Calculated properties

At the PET-OMat-S (machine-learned potential) level, ScRe5Sn2C2 in I4/mmm, #139 shows a Voigt–Reuss–Hill shear modulus of 70.77 GPa, a polycrystalline Young's modulus (Hill) of 192.5 GPa, a single-crystal elastic constant C11 of 355.8 GPa, a single-crystal elastic constant C12 of 245.3 GPa, a single-crystal elastic constant C13 of 128.2 GPa and a single-crystal elastic constant C33 of 364.1 GPa. According to PET-OMAD-S (machine-learned potential), L12 Ag3Au in Pm-3m, #221 has a Voigt–Reuss–Hill shear modulus of 41.59 GPa, a polycrystalline Young's modulus (Hill) of 112.1 GPa, a single-crystal elastic constant C11 of 161.5 GPa, a single-crystal elastic constant C12 of 103.4 GPa, a single-crystal elastic constant C44 of 52.93 GPa and a Poisson's ratio (Voigt–Reuss–Hill average) of 0.348. According to GFN1-xTB (tight binding), Al3P2As in Imm2, #44 has a Voigt–Reuss–Hill shear modulus of 35.38 GPa, a polycrystalline Young's modulus (Hill) of 90.72 GPa, a Poisson's ratio (Voigt–Reuss–Hill average) of 0.282, an estimated Vickers hardness (empirical correlation) of 5.342 GPa, a polycrystalline P-wave velocity of 6.437 km/s and a S-wave velocity of the polycrystalline material of 3.546 km/s. At the PET-OMat-S (machine-learned potential) level, PtCu2Al in R-3m, #166 shows a Voigt–Reuss–Hill shear modulus of 57.77 GPa, a polycrystalline Young's modulus (Hill) of 154.1 GPa, a single-crystal elastic constant C11 of 235.0 GPa, a single-crystal elastic constant C12 of 118.5 GPa, a single-crystal elastic constant C13 of 100.7 GPa and a single-crystal elastic constant C33 of 277.5 GPa. According to SevenNet-0 (machine-learned potential), Zr2VW3 in Cmmm, #65 has a Voigt–Reuss–Hill shear modulus of 26.75 GPa and a polycrystalline Young's modulus (Hill) of 76.96 GPa. According to MACE-MPA-0 (machine-learned potential), ordered Mg0.375Zn0.625Se in Pm, #6 has a Voigt–Reuss–Hill shear modulus of 21.15 GPa, a polycrystalline Young's modulus (Hill) of 55.83 GPa, a Poisson's ratio (Voigt–Reuss–Hill average) of 0.320, a polycrystalline P-wave velocity of 4.323 km/s, a S-wave velocity of the polycrystalline material of 2.225 km/s and a Debye temperature from elastic constants of 253.5 K. At the r²SCAN level, MgCr2O4 in I41/amd shows a Voigt–Reuss–Hill shear modulus of 75.48 GPa, a polycrystalline Young's modulus (Hill) of 199.7 GPa, a maximum local spin moment of 2.414 μ_B, a Poisson's ratio (Voigt–Reuss–Hill average) of 0.323 and a polycrystalline P-wave velocity of 8.084 km/s. In experiments on it, the ordered moment is 1.94 μB (for Cr, neutron diffraction). According to MACE-MPA-0 (machine-learned potential), TaCrC2 in R-3m, #166 has a Voigt–Reuss–Hill shear modulus of 154.1 GPa, a polycrystalline Young's modulus (Hill) of 390.5 GPa, a single-crystal elastic constant C11 of 465.6 GPa, a single-crystal elastic constant C12 of 162.9 GPa, a single-crystal elastic constant C13 of 187.1 GPa and a single-crystal elastic constant C33 of 515.4 GPa.